Computed values

| formula | space group | system | method | remark | result | lab value |
|---|---|---|---|---|---|---|
| LiSr5GdMg5O12 | P21 | - | r²SCAN | - | shear modulus 62 GPa; Young's modulus 156 GPa | - |
| Ca2Y7Pd6 | No. 146 | - | r²SCAN | - | net magnetic moment 0.00 μB/atom | - |
| Ca3Mo2O9 | No. 62 | - | derived from HSE06, and from the study of self-trapping (r2SCAN, with the carrier's self-interaction removed), with any spin-orbit correction | - | calculated band gap, with any spin-orbit shift, less the depth of the self-trapped hole's level 2.78 eV | - |
| CaTeO4 | Pbcn | - | r²SCAN | - | calculated band gap 3.22 eV | - |
| FeCo3C2 | No. 6 | - | r²SCAN | - | formation energy 0.25 eV/atom | - |
| K6Sc7Zr14O14N14 | R3 | - | r²SCAN | - | calculated band gap 0.00 eV | - |
| Rb4LiSc2CuP4 | No. 111 | - | r2SCAN+rVV10 | - | bulk modulus 32 GPa | - |
| Ti10NbV17S48 | No. 12 | - | r²SCAN | - | formation energy -1.31 eV/atom | - |
| LiOH·H2O | No. 46 | - | r2SCAN+D4 | - | bulk modulus 40 GPa | - |
| Sn4Se9 | No. 164 | - | r2SCAN+rVV10 | the magnetic order is undecided | largest atomic moment 0.35 μB; magnetisation 0.00 T; size of the spin polarisation at Fermi level 0.00 %; lead of parallel spins over the best other order -3 meV per magnetic atom | - |
| ScTi3Sn7SbO16 | C2/m | - | r²SCAN | - | bulk modulus 66 GPa | - |
| ZrTe2O8 | No. 15 | - | r²SCAN | - | density 5.45 g/cm³; energy above competing phases 27 meV/atom; cohesive energy 4.69 eV/atom | - |
| K5LiPb3I12 | No. 10 | - | HSEsol | - | calculated band gap 3.47 eV | - |
| LaAcO2S | No. 156 | - | HSE | - | calculated band gap 4.29 eV | - |
| half-Heusler TaIrSn | - | - | HSE | - | formation energy -0.72 eV/atom | - |
| CuPt7Sn8Te8 | No. 1 | - | r2SCAN+rVV10 | - | volume 23.5 Å³/atom | - |
| Rb2LiAlAs2 | No. 72 | - | HSE06+D3 | - | volume 24.7 Å³/atom | - |
| Ca2AuN | No. 63 | - | r²SCAN | - | volume 19.6 Å³/atom | volume = 19.89 Å³/atom (diffraction) |
| AgCuMgSiTe4 | I-4 | carriers: holes | HSE06 with spin-orbit coupling where it matters, averaged at 300 K, over all directions | - | mean hole mass in HSE06 0.48 mₑ | - |
| Mg27Ni8TcO36 | No. 123 | - | r2SCAN+U | the magnetic order is undecided | largest atomic moment 1.66 μB; lead of parallel spins over the best other order -80 meV per magnetic atom | - |
| BaMn2As2 | No. 139 | - | r2SCAN+rVV10 | - | formation energy -1.00 eV/atom | - |
| Co3Ni2BeGe3 | P63/mmc | - | r²SCAN | - | shear modulus 64 GPa; Young's modulus 171 GPa | - |
| FeNbO4 | No. 109 | - | HSE | - | calculated least direct gap 3.52 eV; density 5.33 g/cm³; energy above competing phases 52 meV/atom | FeNbO4 (alloy, Pbcn): band gap = 2.08 eV (photoelectrochemical spectral response) |
| Sc3RhS6 | No. 15 | - | r2SCAN+rVV10 | - | bulk modulus 66 GPa | - |